First-principles data

rhombohedral Ta2Zn2C (space group R-3m, rhombohedral) / SevenNet-l3i5 (machine-learned potential) (remark: without LO-TO splitting) / highest zone-center phonon 575 cm⁻¹
cubic KTaO3 (space group Pm-3m, cubic), +1% biaxial strain in the (110) plane / DFT-HSE06 / calculated smallest direct gap 4.061 eV / energy relative to the unstrained cell 3.106 meV/atom / mean in-plane stress, positive in tension 4.136 GPa; vs experiment: unstrained KTaO3 (Pm-3m): smallest direct gap = 4.35 eV (single crystal, spectroscopic ellipsometry)
triclinic SrVSbO6 (space group P-1, triclinic), P-1 order with 33% unlike pairs / SCAN+rVV10 (remark: doubtful: it includes the strain energy of another functional's geometry) / formation energy -2.47 eV per atom
Sr2Bi2O7 (space group C2/m) / HSE06+BSE / binding energy of the lowest direct exciton 1.113 eV / energy of the lowest bright exciton 1.953 eV
CaVCrB6 (space group Imm2), -0.8% biaxial strain in the (001) plane / HSE12s / density of states within about 0.2 eV of the Fermi level 0.298 states/eV per atom / energy relative to the unstrained cell 1.754 meV/atom / mean in-plane stress, positive in tension -3.913 GPa
rhombohedral ordered Sb2S0.5Se1.5Te (space group R3m, rhombohedral), -3% biaxial strain in the (0001) plane / rev-vdW-DF2 (remark: doubtful: the gap is so narrow that the bands may be inverted) / hole mass (harmonic mean over directions) 0.547 m_e
orthorhombic Pd5AuBi4 (space group Immm, orthorhombic) / DFT-r2SCAN / calculated band gap 0.00 eV
orthorhombic HgBrI (space group Cmc21, orthorhombic) / HSE06+D3 / onset of strong absorption (10 per μm) 4.053 eV / reflectance at 589 nm 12.21 % / refractive index at 589 nm 2.074 / extinction coefficient at 589 nm 0.000 / refractive index at 193 nm 2.178 / extinction coefficient at 193 nm 2.296
monoclinic InSb2Se4 (space group Cm, monoclinic), Cm order / rev-vdW-DF2 / formation energy -0.30 eV per atom
hexagonal ReNb2WSe8 (space group P-6m2, hexagonal) / rev-vdW-DF2 / volume 21.1 Å³ per atom
monoclinic C6Cl6 (space group P21/c, monoclinic), -0.5% biaxial strain in the (100) plane / DFT (LDA) / hole mass (harmonic mean over directions) 3.402 m_e
delafossite CuInO2 / vdW-DF-cx (remark: doubtful) / hole mass (harmonic mean over directions) 3.454 m_e
rock-salt HgS / HSEsol / calculated band gap 0.00 eV; vs experiment: HgS (trigonal): band gap = 2.0 eV (approximate value)
rhombohedral ordered MoS0.5Se0.5Te (space group R3m, rhombohedral) / DFT-r2SCAN / calculated smallest direct gap 1.021 eV
hexagonal ordered Mg0.875Cd0.125 (space group P-6m2, hexagonal) / DFT-PBEsol / formation energy -0.04 eV per atom
B20 CrSi / DFT (LDA) / density of states within about 0.2 eV of the Fermi level 1.053 states/eV per atom